When alpha-manganese(IV) oxide is calculated with r²SCAN+U, the volume is 11 Å3/atom. Experimentally, it has a volume of 11.43 Å³/atom (diffraction). We ran r²SCAN on the S_{i} defect in HfAl4C4 in No. 164 and found that its Eb of one added S atom is -2.96 eV, its relaxation volume of one S interstitial is 20.8 Å3 and its change in total cell magnetisation on addition of one sulfur atom is 0.00 μ_B. When the (0001) surface of Au4ZnIn2Sn3 in No. 156 (slab: large) is calculated with r²SCAN, the energy of oxygen adsorption with the regularized-restored SCAN (r²SCAN) functional is 0.731 eV, the OOH adsorption energy (r2SCAN) is 3.43 eV and the r2SCAN adsorption energy of O relative to that of OOH is -2.70 eV. We ran HSE on Ca3Ga2O6 in No. 26 and found that its computed minimum direct energy gap is 4.23 eV. We ran r²SCAN on Hf3SnO8 in No. 1 and found that its crystallographic density Dx is 9.29 g cm⁻³, its energy relative to the most stable decomposition products is 34 meV atom⁻¹ and its cohesive energy is 7.04 eV atom⁻¹. When the (010) surface of AlTeBr in No. 58 is calculated with r²SCAN+rVV10, the ionisation energy is 6.8 eV. When Eu3Ge5 in No. 189 is calculated with r²SCAN, the maximum atomic magnetic moment μ_max is 6.78 μ_B, the saturation magnetisation μ_0M_s is 0.00 T, the Fermi-level spin polarization magnitude is 0.00 % and the min(E_non-FM) − EFM is -10 meV per magnetic atom. When Rb16Fe15VF48 in No. 69 is calculated with r²SCAN+U, the formation enthalpy is -2.8 eV atom⁻¹.